First-principles data

* t-Te: HSE06 computed minimum direct energy gap 0.63 eV, computed band gap with SOC 0.38 eV; vs experiment: band gap 0.33 eV
* YScZrPbB3N in P-6m2: r2SCAN average volume per atom 14 Å³ per atom
* NiGeO3 in R-3, ion: Cu, by: interstitial, directions: 1: r2SCAN (on a learned potential's structures, which DFT didn't relax again where its forces were small, with any size correction from that potential's own relaxations) interstitial Cu migration barrier along the lowest-energy path 1.45 eV
* BaSrCoUO6 in P42/n: r2SCAN+U average volume per atom 14 Å³ per atom
* CdZn(NH2)F3 in P21: HSE06 computed minimum direct energy gap 4.47 eV, computed band gap with SOC 4.42 eV, crystal density 3.95 g/cm³, ΔE vs. competing phases 28 meV/atom
* MgMo2O7 in Pa-3: r2SCAN bulk modulus B 31 GPa
* Sc2CoRhGe2 in P21/m: r2SCAN (remark: the magnetic order is undecided) magnetization M 0.0 μ_B/atom
* Ca3BeCdAs2S2 in R-3m: r2SCAN+rVV10 magnetization M 0.0 μ_B/atom
* Zr7Sn15TaTcO48 in P1: r2SCAN (remark: the magnetic order is undecided) magnetization M 0.1 μ_B/atom
* Sr3Zn2As2S2 in R-3m: G0W0 from r2SCAN (with r2SCAN's spin-orbit coupling added) computed direct bandgap E_g,dir (G0W0 with SOC) 1.55 eV, computed direct QP gap minus fundamental QP gap (G_0W_0, SOC included) 0.00 eV
* Ni4TlPb4Bi8(10-1) in Pm, no spin: r2SCAN surface energy γ 0.1 J m-2
* V2SiS4 in Pnma: r2SCAN+rVV10 site magnetic moment (max.) 2.35 Bohr magnetons, μ_0M_s 0.00 T, energy by which FM order is favored over the best competing order -40 meV per magnetic atom
* YPaO4 in Fd-3m: r2SCAN formation energy from the elements -4.0 eV atom⁻¹
* CsCu3O2 in R-3m: r2SCAN+U+rVV10 formation energy from the elements -0.8 eV atom⁻¹
* ZrPdAu2(010) in Pmmn: r2SCAN E_vac − E_F 4.6 eV
* Nd5CSe4 in C2/m, (10-1) surface: r2SCAN E_vac − E_F 2.5 eV